Volume, by material and method

RbCaH3 (Pm-3m). In the lab it is 18.80 Å³/atom (diffraction). Calculations give 18.41 Å³/atom with DFT-r2SCAN, 18.58 Å³/atom with DFT-HSE06, 17.05 Å³/atom with DFT (LDA), 18.41 Å³/atom with PET-MAD-S 1.6 (machine-learned potential), 18.72 Å³/atom with DFT-PBE, 17.95 Å³/atom with HSEsol, 18.12 Å³/atom with r²SCAN+rVV10 and 19.6 Å³/atom with MS-PBEl.

frankdicksonite (BaF2). In the lab it is 19.86 Å³/atom (diffraction). Calculations give 19.81 Å³/atom with DFT-r2SCAN, 20.53 Å³/atom with DFT-PBE, 19.83 Å³/atom with the RPA on the volume (on PBE's orbitals), 19.51 Å³/atom with r²SCAN+rVV10, 19.93 Å³/atom with DFT-HSE06, 21.07 Å³/atom with vdW-DF2, 19.54 Å³/atom with PBE+D3(BJ)+SOC and 19.27 Å³/atom with DFT-PBEsol.

Cd2(AsO4)F (C2/c). Experiment gives 14.01 Å³/atom (diffraction). Calculations give 14.21 Å³/atom with DFT-r2SCAN.

Sm9Ga4 (I4/m). Experiment gives 27.86 Å³/atom (diffraction). Calculations give 27.81 Å³/atom with DFT-r2SCAN.

Sr3SiO (Pnma). Experiment gives 25.54 Å³/atom (diffraction). Calculations give 24.87 Å³/atom with PET-OMAD-S (machine-learned potential), 24.91 Å³/atom with DFT-PBEsol, 25.47 Å³/atom with r²SCAN+D4, 25.64 Å³/atom with MACE-MPA-0 (machine-learned potential), 25.59 Å³/atom with PBE0, 25.62 Å³/atom with DFT-HSE06, 25.66 Å³/atom with DFT-r2SCAN and 26.05 Å³/atom with DFT-PBE.

C7H12Cl2O (P-1). Measurements give 10.62 Å³/atom (180 K, diffraction). Calculations give 9.73 Å³/atom with r²SCAN+rVV10.

CuRh2O4 (I41/amd). In the lab it is 10.76 Å³/atom (295 K, diffraction). Calculations give 10.71 Å³/atom with r²SCANh, 10.92 Å³/atom with r²SCAN+U, 10.74 Å³/atom with DFT-HSE06 and 10.88 Å³/atom with DFT-r2SCAN.

hannayite ((NH4)2Mg3(HPO4)4·8H2O). Experiment gives 8.54 Å³/atom (diffraction). Calculations give 8.28 Å³/atom with r²SCAN+rVV10.

KAsO2 (Pbcm). Experiment gives 18.03 Å³/atom (diffraction). Calculations give 19.54 Å³/atom with MACE-MPA-0 (machine-learned potential), 19.44 Å³/atom with PW91, 17.34 Å³/atom with r²SCAN+rVV10, 19.65 Å³/atom with DFT-PBE, 17.91 Å³/atom with DFT-PBEsol and 18.01 Å³/atom with DFT-r2SCAN.

KCu4AsS4 (P21). Measurements give 19.65 Å³/atom (293 K, diffraction). Calculations give 18.67 Å³/atom with DFT-PBEsol, 18.78 Å³/atom with r²SCAN+D3, 19.36 Å³/atom with DFT-r2SCAN, 20.02 Å³/atom with DFT-PBE, 19.99 Å³/atom with PBE0, 18.98 Å³/atom with r²SCAN+D4, 17.87 Å³/atom with DFT (LDA) and 19.21 Å³/atom with vdW-DF3-opt2.

RbSmGeSe4 (P212121). Measurements give 29.92 Å³/atom (298 K, diffraction). Calculations give 28.42 Å³/atom with HSE06+D3 and 29.76 Å³/atom with r²SCAN+rVV10.

SrAg4Sb2 (R-3m). Measurements give 23.19 Å³/atom (295 K, diffraction). Calculations give 23.13 Å³/atom with rev-vdW-DF2, 24.31 Å³/atom with rVV10, 22.46 Å³/atom with DFT-PBEsol, 23.93 Å³/atom with MACE-MPA-0 (machine-learned potential), 23.78 Å³/atom with DFT-HSE06, 24.12 Å³/atom with SevenNet-l3i5 (machine-learned potential), 22.6 Å³/atom with vdW-DF-cx and 23.92 Å³/atom with DFT-PBE.